Simulation summary

KBaZrNbO6 (F-43m) was studied in a fit to the RPA's screening (on r2SCAN's bands), where its inverse screening length equals 1.41 Å⁻¹.
B4 C1 Hg3 N1 Ti5 (#156) was studied in DFT-r2SCAN, where its average volume per atom equals 12.5 Å3/atom.
Within DFT-r2SCAN, As2 B3 P1 (#9) is found to have a crystallographic density D$_{x}$ of 4.55 g/cm3, an E$_{hull}$ (compound itself excluded from the hull) of 27 meV atom⁻¹ and a cohesive energy E$_{c}$ of 4.82 eV/atom.
Within DFT-HSE06, CaSnO3 (R-3) is found to have a calculated E$_{g}$^dir of 5.08 eV and a bandgap calculated with spin–orbit coupling (SOC) of 4.80 eV. Measurements on it find a band gap of 4.4 eV (powder, optical absorption).
Within DFT-r2SCAN, As2 Mo6 Te6 Th1 (#148) is found to have a modulus of rigidity of 38 GPa and a Young's modulus E of 99 GPa.
Ba2 H6 Zn1 (#164) was studied in r2SCAN+rVV10, where its net magnetization equals 0.00 μB per atom.
Within DFT-r2SCAN, Be2 Mg1 O8 P2(0001) (#146) (remark: may be polar) is found to have a surface energy per unit area of 1.07 J m-2.
Al1 Mo1 Si1(131) (#5) was studied in DFT-r2SCAN, where its surface energy per unit area equals 2.11 J m-2.
Within r2SCAN+rVV10, K1 Nb1 Te2 (#194) is found to have a crystallographic density D$_{x}$ of 5.76 g/cm3, an E$_{hull}$ (compound itself excluded from the hull) of 44 meV atom⁻¹ and a cohesive energy E$_{c}$ of 3.96 eV/atom.
Within DFT-HSE06, arsenic(III) sulfide (#206) is found to have a calculated E$_{g}$^dir of 2.64 eV. When As2S3 (phase not stated) is measured, the smallest direct gap is 2.8 eV (single crystal, absorption).
Cu3 Nb4 O11 (#167) was studied in DFT-r2SCAN, where its E$_{f}$ equals -2.23 eV/atom.
Within RPBE, the (001) surface of YNi3Zn9 (C2/m) is found to have an E$_{ads}$(H) from RPBE of -0.20 eV, a ΔE$_{ads}$(CH$_{3}$) at the RPBE level of 0.68 eV and a ΔE_H* − ΔE_CH$_{3}$* from RPBE of -0.89 eV.